Calculated properties

A sheet of alpha-SnSe in Pnma (2 layers) was studied in rev-vdW-DF2, where its ionization potential equals 4.55 eV. Experimentally, SnSe (orthorhombic (GeS-type, Pnma)) has an ionisation energy of 4.92 eV ((100) face, XPS secondary cut-off).
Within PBE+D3(BJ), CdHgZnS3(010) surface in Imm2, orthorhombic (4.0 Å film) is found to have a conduction band minimum below the vacuum level of 3.64 eV.